Computed values

| crystal | space group | case | method | remark | result | experimental value |
|---|---|---|---|---|---|---|
| zinc silicon arsenide | P4/mmm | - | MACE-MPA-0 (machine-learned potential) | doubtful: it relaxed to a cell whose proportions differ from the given one's by over 8% | enthalpy of formation 0.4 eV per atom | ZnSiAs2 (I-42d): formation enthalpy -92.9 kJ/mol |
| Mg4AsF5 | P31m | - | PBEsol | doubtful: the cell's symmetry or starting geometry may have kept it from a lower structure | cell volume per atom 16 Å³/atom | - |
| AuGaTe2 | P4/nmm | -1.5% biaxial strain in the (001) plane | PBE | doubtful | strain-induced change in total energy 4.862 meV atom⁻¹ | - |
| gallium phosphide | R3̄m | +1% isotropic strain within the (112̄0) plane | PBEsol | - | strain-induced change in total energy 2.262 meV atom⁻¹; average in-plane stress (σxx + σyy)/2 (tensile > 0) 1.769 GPa | - |
| rhombohedral antimony | R3̄m | - | PBE | - | a-axis length 4.376 Å; c-axis length 11.53 Å; density 6.346 g/cm3; mean NN distance 2.950 Å | a = 4.31, c = 11.279 Å (powder, 298 K), density 6.62 g/cm³ (as-cast) |
| NaEuTl₂ | P4/mmm | - | PBE | - | a-axis length 3.905 Å; c-axis length 7.763 Å; density 8.188 g/cm3; mean NN distance 3.333 Å | - |
| L10 manganese aluminum | - | - | LDA | - | C12 56.00 GPa; C13 122.5 GPa; C33 165.8 GPa; C44 140.8 GPa; largest local magnetic moment (spin contribution) 2.420 μB | MnAl (τ, P4/mmm): ordered moment 1.94 μB (for Mn) |
| AuSbSSe | R3m | at 1 GPa | HSE06@PBE | - | computed min. direct gap 2.153 eV | - |
| TiMoS₃ | P2₁/m | - | r2SCAN | doubtful: it includes the strain energy of another functional's geometry | enthalpy of formation -1.3 eV per atom | - |
| TaMoSe₄ | - | isolated sheet, uniaxial ΔL/L0 = +1.5% along the in-plane direction orthogonal to a shortest lattice vector | PBE | - | lowest optical phonon frequency at Γ (imaginary shown as negative) 84.50 cm-1 | - |
| NbRe | Cmmm | - | BLYP | - | lowest optical phonon frequency at Γ (imaginary shown as negative) 126.6 cm-1 | - |
| Cd3F2Br4 | I4/mmm | - | LDA | doubtful | lowest optical phonon frequency at Γ (imaginary shown as negative) -31.90 cm-1 | - |
| ordered GeS₀.₅Se₀.₅ | Pmn2₁ | - | LDA | doubtful: it includes the strain energy of another functional's geometry | enthalpy of formation -0.3 eV per atom | - |
| NaLiTaNbO₆ | R3 | - | HSE06@PBE | - | computed VBM–CBM gap 5.1 eV | - |
| Ca₂VO₃F | P4/nmm | - | PBE+U | - | magnetic moment 0.0 μ_B/atom | - |
| fcc silver | - | - | LDA | - | bulk modulus 152 GPa | bulk modulus 103.6 GPa |
| In₃Ga₂AlN₆ | P3m1 | - | GFN1-xTB (tight binding) | - | C44 29.96 GPa | - |
| PNbC2 | P63mc | at 1 GPa | PBE+D3(BJ) | - | density 5.386 g/cm3; mean NN distance 1.864 Å; mean P-site bond distance (CN = 3) 1.822 Å | - |
| Tl₃SbTe₃ | R3m | - | PBE | - | cell volume per atom 38 Å³/atom | - |
| copper aluminum ditelluride | I4̄2d | - | HSEsol | - | computed VBM–CBM gap 2.2 eV | band gap 2.06 eV (approximate) |
| ScKH₂F₂ | R3m | - | LDA | - | computed min. direct gap 3.193 eV | - |
| altaite (lead telluride) | - | +0.8% isotropic strain within the (111) plane | LDA | - | strain-induced change in total energy 0.815 meV atom⁻¹; average in-plane stress (σxx + σyy)/2 (tensile > 0) 0.516 GPa | - |
| BaSr₂Hf₃O₉ | P3̄m1 | - | HSE06 | - | computed VBM–CBM gap 5.2 eV | - |
| Heusler FeCo₂In | - | +1% [111] uniaxial strain | PBEsol | - | cell volume per atom 13 Å³/atom | unstrained FeCo2In (Fm-3m): volume 11.67 Å³/atom (diffraction) |